Calculated properties

When LiNi₃O₈P₂ in P1̄, #2 is calculated with r2SCAN+U, the magnetic moment per atom is 0.00 Bohr magnetons per atom.

We ran r²SCAN on Y₂Mn₂Cm₂O₅Te₂F₂ in C2, #5 and found that its max. AM spin splitting is 0.31 eV, its mean altermagnetic spin-splitting energy ⟨ΔE⟩ is 0.065 eV and its energy of the lowest non-altermagnetic order relative to the lowest altermagnetic order is 2.1 meV per magnetic atom.

When V2MoO5 in P21/c is calculated with r2SCAN+U (remark: the magnetic order is undecided), the magnetic moment per atom is 0.75 Bohr magnetons per atom.

We ran r²SCAN on ScInN in P3m1 and found that its magnetic moment per atom is 0.00 Bohr magnetons per atom.

We ran r2SCAN+U on CuMn₂O₃ in Cm, #8 and found that its spin-spiral stabilization energy relative to the most stable collinear configuration is 2.4 meV per magnetic atom, its magnitude of the spin-spiral wave vector q is 503 ° per nm, its modulation period of the spiral spin structure is 7 Å and its spin-spiral turn angle between the closest neighbors that turn, measured from collinear alignment is 31 deg.

We ran r2SCAN+U on MnFeF5 in Pmma and found that its magnetic moment per atom is 0.00 Bohr magnetons per atom.

We ran HSE on Mg₃O₄V in P6₃/mmc, #194 and found that its theoretical band gap is 2.76 eV.

When a (202̄5) slab of HfMn₂Ti₄ in R3̄m, #166 is calculated with r²SCAN, the γ_surf is 1.94 J/m².

We ran PBEsol+DMFT at 600 K with a fixed double counting, paramagnetic on CoLa₂Zn₄ in P4/nmm, #129 (double counting: fixed, kelvin: 600) and found that its DMFT-calculated electronic gap of the paramagnet is 0.0 eV, its ratio of the DMFT effective mass to the band mass is 1.10, its Sommerfeld constant per formula unit calculated within DMFT is 12.7 mJ/(mol K²), its largest PM-state long-lived site magnetic moment along one axis calculated with DMFT is 0.20 μ_B and its largest DMFT instantaneous on-site magnetic moment (z component) is 1.41 μ_B.

We ran r²SCAN on Ge₃In₅ in P2₁/m, #11 and found that its magnetic moment per atom is 0.00 Bohr magnetons per atom.

When calcium metaborate(IV) (start: r²SCAN) is calculated with G0W0 from r2SCAN, the lowest direct Eg^QP (G0W0 from r2SCAN) is 10.15 eV and the Eg,dir − Eg (G0W0 on r2SCAN) is 0.00 eV.

We ran r²SCAN on Ag₅Au₃Si₂ in P4/mmm, #123 and found that its formation energy from the elements is 0.12 eV atom⁻¹.

When K₂MnTe₂ in Ibam, #72 is calculated with r2SCAN+rVV10, the atomic volume is 35.5 Å³ per atom. Experimentally, it has a volume of 36.25 Å³/atom (diffraction).

We ran r2SCAN+rVV10 on BeGeTe₆W₂ in P1̄, #2 and found that its atomic volume is 27.2 Å³ per atom.

We ran r2SCAN+rVV10 on ZrAsF in Pc and found that its formation energy with respect to competing phases is 63 meV per atom and its electronic DOS g(EF) is 0.16 per eV per atom.

We ran r2SCAN+rVV10 on CdAlGeAs3 in P21 and found that its theoretical density is 5.01 g cm⁻³ and its cohesive energy per atom is 3.33 eV atom⁻¹.

We ran PBEsol+DMFT at 600 K with a fixed double counting on PdV2S4 in C2/m (double counting: fixed, bands: pbesol, kelvin: 600) and found that its magnetic-ion contribution to the states at the poorer edge of the DMFT gap (0 if there is no gap or a wide band sets it) is 0.00 %.

When Cu3NiO5 in P-1 is calculated with r2SCAN+U, the atomic volume is 10.7 Å³ per atom.

We ran r2SCAN+U on CrO₃Zn in P1̄, #2 and found that its theoretical density is 5.51 g cm⁻³ and its formation energy with respect to competing phases is 81 meV per atom.

We ran r²SCAN on BCo₄La in P6/mmm, #191 and found that its largest atom-resolved magnetic moment is 1.97 μ_B and its Js is 0.62 T. Measurements on BCo4La (P6/mmm) find a saturation moment per atom of 0.533 μB (CeCo4B type).

We ran r²SCAN on Mn₂₃W₆ in P1, #1 and found that its compression modulus is 97 GPa.

When Co2IrAl4 in P4/mmm is calculated with r²SCAN, the current spin polarization along the optimal direction is 5 %, the max. AM spin splitting is 0.47 eV, the mean altermagnetic spin-splitting energy ⟨ΔE⟩ is 0.075 eV and the energy of the lowest non-altermagnetic order relative to the lowest altermagnetic order is 0.0 meV per magnetic atom.

When CaF₂FeNaO₂ in P4/nmm, #129 is calculated with r2SCAN+U, the compression modulus is 97 GPa.

When monoclinic copper(II) fluoride in P2₁/c, #14 is calculated with r²SCAN, the atomic volume is 11.5 Å³ per atom. Experimentally, it has a volume of 11.57 Å³/atom (diffraction).